DFT results

Task: estimate the PET-OMat-S+D3(BJ) (machine-learned potential) result for a 2D form of Sn2GeSe6 (C2/m) (layer count 1).
Answer: cleavage energy 0.4 J/m^2

Q: What does PBE give for GaAl (R-3m)?
A: The electronic density of states near the Fermi level (within about 0.4 eV) is 0.389 states/eV per atom.

Q: What does PBE+D3(BJ) give for Cl substituting for Se (next to 2 Hg and 2 Zn) in MgZn2HgSe4 (Pmm2) (1 in 16) (remark: doubtful: it includes the strain energy of another functional's geometry)?
A: The substitution energy is 0.2 eV.

Q: What does PBEsol give for a neutral C vacancy (VC) in Al2CTe (R3m) (28-atom simulation cell) (remark: doubtful: the moment doesn't fit the electron count, so bands are partly filled on this k-mesh)?
A: The net spin magnetisation per cell is 0.659 μB and the maximum spin magnetic moment on a single atom is 0.032 μB.

Task: estimate the PBEsol result for the (100) surface of Cu2TlTe2 (I4/mmm) (5.9 Å film).
Answer: vacuum work function 4.8 eV

Task: estimate the PBEsol result for Au2O3 (Fdd2).
Answer: lattice parameter along the a axis 10.47 Å, b lattice parameter 12.83 Å, c 3.922 Å, mass density 11.14 g/cm3, average nearest-neighbour interatomic distance 1.982 Å and shortest interatomic distance 1.962 Å
Measurements on it find a = 10.52, b = 12.827, c = 3.838 Å (diffraction, on the paper's own axes) and a density of 11.33 g/cm³.

Q: What does LDA give for CdHg3Te4 (Pm-3m) (remark: doubtful: the cell and its end members may not have kept one structure)?
A: The ΔE_mix vs. Fm-3m CdTe and Fm-3m HgTe is 0.512 meV atom⁻¹.

Q: What does PBEsol give for a (10-10) film of PdAuSn2 (about 15 Å thick, with Sb for the outermost Sn) (remark: doubtful)?
A: The electronic density of states near the Fermi level (within about 0.2 eV) is 0.500 states/eV per atom.

Task: estimate the HSE06 result for spinel MgRh2O4 (Fd-3m).
Answer: computed largest energy gap near the Fermi level 3.072 eV and computed energy gap between occupied and unoccupied states 3.072 eV

Task: estimate the PBEsol result for a Sn atom occupying a W lattice site (SnW) in HfWO4 (Cmmm) (substituted fraction x = 1/4) (remark: doubtful).
Answer: electronic density of states near the Fermi level (within about 0.4 eV) 0.426 states/eV per atom

Q: What does r2SCAN give for the (11-20) surface of TiCrC2 (R-3m) (7.3 Å film)?
A: The average nearest-neighbour interatomic distance is 1.973 Å, the separation of the film's two opposite outermost atomic planes is 6.037 Å and the shortest interatomic distance is 1.855 Å.

Q: What does HSE06@PBE give for a 2D form of MoSeTe (R3m) (layer count 1) (remark: doubtful)?
A: The ionization potential (IP) is 4.9 eV.

Q: What does HSE06@PBE give for NaLiGe2Si2N6 (Cm)?
A: The computed largest energy gap near the Fermi level is 4.738 eV and the computed energy gap between occupied and unoccupied states is 4.738 eV.

Q: What does PBEsol give for a neutral Si vacancy (VSi) in Mg2SnSiN4 (I-4) (40-atom simulation cell)?
A: The net spin magnetisation per cell is 4.001 μB.

Q: What does PBE+D3(BJ) give for Sn2SSe2Te (P3m1) (at a (0001) biaxial strain of -1%, indices referred to the ordered structure's axes)?
A: The electronic density of states near the Fermi level (within about 0.4 eV) is 0.253 states/eV per atom.

Task: estimate the mBJ result for a neutral In vacancy in InNbO4 (P2/c) (24-atom cell).
Answer: net spin magnetisation per cell 3 μB and maximum spin magnetic moment on a single atom 1.321 μB